{"compound": "Y₂Ga₃Al₃N₈", "space_group": "Pm, no. 6", "method": "PET-OMat-S (machine-learned potential)", "G_VRH [GPa]": 68.52, "Young's modulus (Voigt–Reuss–Hill average) [GPa]": 177.9, "largest normal-mode wavenumber at the simulation cell's Brillouin-zone center [cm^-1]": 737.2}
{"compound": "Bi₂O₂Se", "space_group": "I4/mmm, no. 139", "system": "(100) face, 7.9 Å thin film", "method": "HSE", "electron affinity (EA) [eV]": 3.23}
{"compound": "Pt", "system": "slab cut parallel to the (111) plane, thickness ≈ 12 Å, Al substituted for the outermost Pt", "method": "GGA-PBE", "calculated band gap [eV]": 0.00}
{"compound": "GaAl₄P₅", "space_group": "I4̄, no. 82", "system": "(100) face, 13.0 Å thin film", "method": "MS2", "calculated lowest direct bandgap [eV]": 1.426}
{"compound": "AgRhO₂", "space_group": "P6₃/mmc, no. 194", "system": "(101̄0) face, 5.3 Å thin film", "method": "PW91", "electron affinity (EA) [eV]": 4.49}
{"compound": "Ti₂MoAl", "space_group": "Fm3̄m, no. 225", "system": "neutral antisite aluminum on the molybdenum sublattice, simulation box of 32 atoms", "method": "DFT-LDA", "electronic density of states near the Fermi level (within about 0.4 eV) [states/eV per atom]": 0.625}
{"compound": "TaNbAsP", "space_group": "Imm2, no. 44", "system": "(100) face, 5.1 Å thin film", "method": "RPBE", "electronic density of states near the Fermi level (within about 0.2 eV) [states/eV per atom]": 0.806}
{"compound": "Sn₂GeSi₅", "space_group": "R3m, no. 160", "system": "phosphorus-on-silicon substitution (next to 4 Si), 1-in-20 replacement", "method": "LAK", "electronic density of states near the Fermi level (within about 0.4 eV) [states/eV per atom]": 0.110}
{"compound": "Ga₄AlP₅", "space_group": "Imm2, no. 44", "system": "(010) face, 9.7 Å thin film", "method": "SCAN", "electron affinity (EA) [eV]": 4.47}
{"compound": "CoNi", "space_group": "P-6m2", "system": "(11-20) surface, 4.9 Å film", "method": "r²SCAN", "remark": "doubtful: it includes the strain energy of another functional's geometry", "surface energy [J/m2]": 2.56}
{"compound": "Pt₂GeSi", "space_group": "P2₁/m, no. 11", "method": "DFT-LDA", "remark": "doubtful: it includes the strain energy of another functional's geometry", "ΔEf [eV per atom]": -0.61}
{"compound": "Tl2CdGeTe4", "space_group": "I-42m", "method": "r²SCAN", "length of lattice vector a [Å]": 8.575, "lattice parameter c [Å]": 7.163, "theoretical density [g cm⁻³]": 6.962, "average distance from each atom to its closest neighbor [Å]": 2.887, "shortest interatomic distance [Å]": 2.622, "observed": "a = 8.383 Å"}